First-principles data

At the GFN1-xTB (tight binding) level, open-framework Si (Si24) (space group Cmcm) shows a VRH shear modulus G of 33.36 GPa, a Young's modulus E in the Hill approximation of 86.64 GPa, a relative energy (diamond lattice taken as zero) of 126.6 meV atom⁻¹, a ν$_{VRH}$ of 0.299 and an estimated Vickers hardness (empirical correlation) of 5.037 GPa. When Si (Fd-3m) is measured, the shear modulus is 68.9 GPa, the Poisson's ratio is 0.27 (298 K) and the microindentation hardness is 11.27 GPa. When Si (diamond, Fd-3m) is measured, the Young's modulus is 160 GPa. According to MACE-MPA-0 (machine-learned potential), cubic TiNi$_5$ (space group F$\bar{4}$3m) has a VRH shear modulus G of 87.62 GPa, a Young's modulus E in the Hill approximation of 228.3 GPa, a c$_{11}$ of 289.3 GPa, a c$_{12}$ of 144.8 GPa, a c$_{44}$ of 99.67 GPa and a ν$_{VRH}$ of 0.303. According to PET-OMat-S (machine-learned potential), ZrTaNbVC4 (space group R3m) has a VRH shear modulus G of 170.4 GPa, a Young's modulus E in the Hill approximation of 420.8 GPa, a c$_{11}$ of 481.6 GPa, a c$_{12}$ of 148.7 GPa, a c$_{13}$ of 166.5 GPa and a c$_{33}$ of 449.0 GPa. At the PET-MAD-S 1.6 (machine-learned potential) level, tetragonal NaInClI (space group P4/mmm) shows a VRH shear modulus G of 6.68 GPa, a Young's modulus E in the Hill approximation of 17.88 GPa, a c$_{11}$ of 23.97 GPa, a c$_{12}$ of 16.87 GPa, a c$_{13}$ of 9.61 GPa and a c$_{33}$ of 47.40 GPa. At the SevenNet-0 (machine-learned potential) level, tetragonal Mg$_5$Cd$_3$S$_8$ (space group P$\bar{4}$) shows a VRH shear modulus G of 19.43 GPa, a Young's modulus E in the Hill approximation of 52.02 GPa, a c$_{11}$ of 68.53 GPa, a c$_{12}$ of 46.28 GPa, a c$_{13}$ of 46.40 GPa and a c$_{33}$ of 68.90 GPa. According to MACE-MPA-0 (machine-learned potential), tetragonal Ba$_3$HfSn$_2$O$_9$ (space group P4/mmm) has a VRH shear modulus G of 86.96 GPa, a Young's modulus E in the Hill approximation of 216.4 GPa, a ν$_{VRH}$ of 0.244, a longitudinal sound velocity v$_l$ (polycrystalline) of 5.930 km/s, an isotropic aggregate V$_S$ of 3.449 km/s and a Debye temperature from elastic constants of 464.9 K. At the r2SCAN+D3(BJ) level, cubic HfTe$_2$ (hafnium ditelluride) (space group Pa$\bar{3}$) shows a VRH shear modulus G of 31.87 GPa, a Young's modulus E in the Hill approximation of 83.48 GPa, an energy difference ΔE with respect to the octahedral 1T phase of 305.7 meV atom⁻¹, a ν$_{VRH}$ of 0.310, a longitudinal sound velocity v$_l$ (polycrystalline) of 3.756 km/s and an isotropic aggregate V$_S$ of 1.972 km/s. According to PET-MAD-S 1.6 (machine-learned potential), rhombohedral NaYS$_2$ (sodium yttrium sulfide) (space group R$\bar{3}$m) has a VRH shear modulus G of 34.09 GPa, a Young's modulus E in the Hill approximation of 83.10 GPa, a c$_{11}$ of 113.3 GPa, a c$_{12}$ of 27.24 GPa, a c$_{13}$ of 24.11 GPa and a c$_{33}$ of 74.59 GPa. According to EAM (force field), tetragonal Co$_3$Au$_5$ (space group P4mm) has a VRH shear modulus G of 38.63 GPa, a Young's modulus E in the Hill approximation of 108.0 GPa, a c$_{11}$ of 235.3 GPa, a c$_{12}$ of 137.4 GPa, a c$_{13}$ of 164.9 GPa and a c$_{33}$ of 182.6 GPa. At the PET-OMat-S (machine-learned potential) level, B2 AgSc (space group Pm-3m) shows a VRH shear modulus G of 23.00 GPa, a Young's modulus E in the Hill approximation of 62.74 GPa, a c$_{11}$ of 89.70 GPa, a c$_{12}$ of 70.57 GPa, a c$_{44}$ of 40.80 GPa and a ν$_{VRH}$ of 0.364. According to SevenNet-l3i5 (machine-learned potential), rhombohedral Mg$_2$CdZn$_2$O$_5$ (space group R3m) (R3m ordering, 30% unlike pairs) has a VRH shear modulus G of 34.42 GPa, a Young's modulus E in the Hill approximation of 93.90 GPa, a c$_{11}$ of 171.9 GPa, a c$_{12}$ of 85.74 GPa, a c$_{13}$ of 77.13 GPa and a c$_{33}$ of 214.5 GPa. According to PET-OMat-S (machine-learned potential), cubic LiMgPdSn (space group F$\bar{4}$3m) has a VRH shear modulus G of 32.55 GPa, a Young's modulus E in the Hill approximation of 85.02 GPa, a c$_{11}$ of 89.33 GPa, a c$_{12}$ of 64.96 GPa, a c$_{44}$ of 61.26 GPa and a ν$_{VRH}$ of 0.306. According to PET-OMat-S (machine-learned potential), hexagonal PdMnSi (space group P$\bar{6}$2m) has a VRH shear modulus G of 49.07 GPa, a Young's modulus E in the Hill approximation of 131.9 GPa, a c$_{11}$ of 188.9 GPa, a c$_{12}$ of 118.8 GPa, a c$_{13}$ of 115.5 GPa and a c$_{33}$ of 192.5 GPa. According to SevenNet-0 (machine-learned potential), monoclinic NiPt$_3$Si$_4$ (space group Pm) has a VRH shear modulus G of 34.65 GPa and a Young's modulus E in the Hill approximation of 97.08 GPa. At the SevenNet-l3i5 (machine-learned potential) level, tetragonal LaYCu$_2$Sb$_4$ (space group P4mm) shows a VRH shear modulus G of 23.57 GPa, a Young's modulus E in the Hill approximation of 63.08 GPa, a c$_{11}$ of 103.0 GPa, a c$_{12}$ of 52.01 GPa, a c$_{13}$ of 50.27 GPa and a c$_{33}$ of 79.53 GPa. At the EAM (force field) level, L10 PdPt (space group P4/mmm) shows a VRH shear modulus G of 63.98 GPa, a Young's modulus E in the Hill approximation of 177.8 GPa, a c$_{11}$ of 366.3 GPa, a c$_{12}$ of 198.7 GPa, a c$_{13}$ of 241.1 GPa and a c$_{33}$ of 323.4 GPa. At the DFT-LDA level, trigonal Si$_5$Ge$_7$ (space group P3) shows a VRH shear modulus G of 59.58 GPa, a Young's modulus E in the Hill approximation of 144.4 GPa, a c$_{11}$ of 172.1 GPa, a c$_{12}$ of 46.80 GPa, a c$_{13}$ of 28.92 GPa and a c$_{33}$ of 199.0 GPa. According to PET-OMat-S+D3(BJ) (machine-learned potential), LuTlPI (space group R3m) has a VRH shear modulus G of 21.17 GPa, a Young's modulus E in the Hill approximation of 50.79 GPa, a c$_{11}$ of 70.77 GPa, a c$_{12}$ of 15.92 GPa, a c$_{13}$ of 10.76 GPa and a c$_{33}$ of 44.53 GPa. According to MACE-MPA-0 (machine-learned potential), trigonal Fe$_3$Co$_2$Mn (space group P$\bar{3}$m1) has a VRH shear modulus G of 85.83 GPa, a Young's modulus E in the Hill approximation of 219.8 GPa, a c$_{11}$ of 320.2 GPa, a c$_{12}$ of 107.9 GPa, a c$_{13}$ of 72.80 GPa and a c$_{33}$ of 356.7 GPa. At the MACE-MPA-0+D3(BJ) (machine-learned potential) level, trigonal In$_3$GaSe$_3$S (space group P3m1) shows a VRH shear modulus G of 18.26 GPa, a Young's modulus E in the Hill approximation of 46.44 GPa, a c$_{11}$ of 76.04 GPa, a c$_{12}$ of 28.08 GPa, a c$_{13}$ of 13.10 GPa and a c$_{33}$ of 53.32 GPa. According to PBE+D3, wurtzite beryllium telluride (space group P6$_3$mc) (remark: doubtful) has a VRH shear modulus G of 39.35 GPa, a Young's modulus E in the Hill approximation of 105.2 GPa, a c$_{11}$ of 160.7 GPa, a c$_{12}$ of 84.01 GPa, a c$_{13}$ of 69.54 GPa and a c$_{33}$ of 199.8 GPa. At the SevenNet-0+D3(BJ) (machine-learned potential) level, ScInN2 (space group I41/amd) shows a VRH shear modulus G of 92.30 GPa, a Young's modulus E in the Hill approximation of 237.1 GPa, a c$_{11}$ of 292.7 GPa, a c$_{12}$ of 129.1 GPa, a c$_{13}$ of 125.4 GPa and a c$_{33}$ of 302.4 GPa. According to PET-OMat-S (machine-learned potential), orthorhombic Al$_4$AsPSb$_2$ (space group Fmm2) has a VRH shear modulus G of 34.61 GPa, a Young's modulus E in the Hill approximation of 86.98 GPa, a highest Gamma-point phonon wavenumber of the calculated cell of 395.2 cm⁻¹, an E$_{rel}$ (reference: Pm ordering, 46% unlike pairs) of -0.941 meV atom⁻¹, a ν$_{VRH}$ of 0.257 and an estimated Vickers hardness (empirical correlation) of 5.226 GPa. At the SevenNet-0 (machine-learned potential) level, trigonal NiCuAl$_2$ (space group P3m1) shows a VRH shear modulus G of 36.42 GPa, a Young's modulus E in the Hill approximation of 100.6 GPa, a c$_{11}$ of 186.2 GPa, a c$_{12}$ of 121.0 GPa, a c$_{13}$ of 104.1 GPa and a c$_{33}$ of 233.7 GPa. According to MACE-MPA-0 (machine-learned potential), hexagonal CsAsO$_2$ (cesium metaarsenite) (space group P6$_3$/mmc) has a VRH shear modulus G of 36.60 GPa, a Young's modulus E in the Hill approximation of 93.36 GPa, a c$_{11}$ of 126.2 GPa, a c$_{12}$ of 49.24 GPa, a c$_{13}$ of 36.06 GPa and a c$_{33}$ of 128.6 GPa. At the SevenNet-l3i5 (machine-learned potential) level, ferroelectric LiTaO3 (space group R3c) shows a VRH shear modulus G of 71.49 GPa, a Young's modulus E in the Hill approximation of 179.0 GPa, a c$_{11}$ of 210.1 GPa, a c$_{12}$ of 59.40 GPa, a c$_{13}$ of 78.03 GPa and a c$_{33}$ of 236.2 GPa. Experiment gives LiTaO3 (R3c) a shear modulus of 92.02 GPa (trigonal, 298 K, Hill average of measured adiabatic single-crystal elastic constants), a Young's modulus of 200 GPa (approximate value), a C11 of 229 GPa (trigonal, single crystal), a C12 of 46.43 GPa (296 K, ultrasonic velocities), a C13 of 81.2 GPa (single crystal, constant electric field) and a C33 of 275 GPa (single crystal, 298 K). According to SevenNet-0 (machine-learned potential), Ti3Hf2C2N3 (space group Cm) has a VRH shear modulus G of 131.1 GPa and a Young's modulus E in the Hill approximation of 336.5 GPa. According to MACE-MPA-0 (machine-learned potential), hexagonal SiSn (space group P6$_3$mc) has a VRH shear modulus G of 26.74 GPa, a Young's modulus E in the Hill approximation of 70.71 GPa, a c$_{11}$ of 101.1 GPa, a c$_{12}$ of 52.46 GPa, a c$_{13}$ of 42.83 GPa and a c$_{33}$ of 117.7 GPa. At the r²SCAN level, Al4PAs3 (space group Pmm2) shows a VRH shear modulus G of 46.87 GPa, a Young's modulus E in the Hill approximation of 117.6 GPa, a ν$_{VRH}$ of 0.255, an estimated Vickers hardness (empirical correlation) of 7.077 GPa and a longitudinal sound velocity v$_l$ (polycrystalline) of 6.478 km/s. According to PET-OMAD-S (machine-learned potential), Pt6GeSi2 (space group P-62m) has a VRH shear modulus G of 26.30 GPa, a Young's modulus E in the Hill approximation of 75.74 GPa, a c$_{11}$ of 234.5 GPa, a c$_{12}$ of 224.1 GPa, a c$_{13}$ of 188.4 GPa and a c$_{33}$ of 229.5 GPa. At the DFT-LDA level, h-BN (space group P63/mmc) shows a VRH shear modulus G of 101.9 GPa, a Young's modulus E in the Hill approximation of 251.4 GPa, a c$_{11}$ of 944.1 GPa, a c$_{12}$ of 230.5 GPa and a c$_{13}$ of -2.09 GPa. When it is measured, the Young's modulus is 84 GPa (h-BN, ceramic, 298 K), the C11 is 830 GPa (hexagonal, highly oriented pyrolytic) and the C12 is 169 GPa (single crystal, 300 K). When BN (zincblende, F-43m) is measured, the shear modulus is 410 GPa (ceramic, resonance ultrasound spectroscopy with micromechanics correction). According to SevenNet-l3i5 (machine-learned potential), monoclinic Mg$_2$SnSiN$_4$ (space group C2) has a VRH shear modulus G of 73.95 GPa, a Young's modulus E in the Hill approximation of 188.8 GPa, a ν$_{VRH}$ of 0.277, a longitudinal sound velocity v$_l$ (polycrystalline) of 7.579 km/s, an isotropic aggregate V$_S$ of 4.210 km/s and a Debye temperature from elastic constants of 601.4 K.